crystal; space group; functional; atomic volume [Å^3/atom]; lab value
triclinic C26H28N6; P-1, No. 2; r2SCAN+rVV10; 9.2; -
orthorhombic LaZn2Ga5; Immm, No. 71; r2SCAN; 19.0; -
Ba6In2Sn; Immm; r2SCAN; 47.1; -
monoclinic AgPd(BF4)2; C2/m, No. 12; r2SCAN; 14.2; -
tetragonal CeNiRuGe2; P4/nmm, No. 129; r2SCAN; 17.1; -
Y2PdGa10; I4/mmm; r2SCAN; 18.8; -
tetragonal Ti2Nb5; I4/mmm, No. 139; r2SCAN; 17.9; -
triclinic C15H19N; P-1, No. 2; r2SCAN+rVV10; 8.2; -
Co2Ni3Ir; C2/m; r2SCAN; 11.4; -
triclinic C9H8INO2S; P-1, No. 2; r2SCAN+rVV10; 11.8; volume 12.69 Å³/atom (298 K, diffraction)
orthorhombic Ca3Mg; Cmcm, No. 63; r2SCAN; 38.1; -
orthorhombic Rb2NaGaBi2; Ibam, No. 72; r2SCAN+rVV10; 36.0; -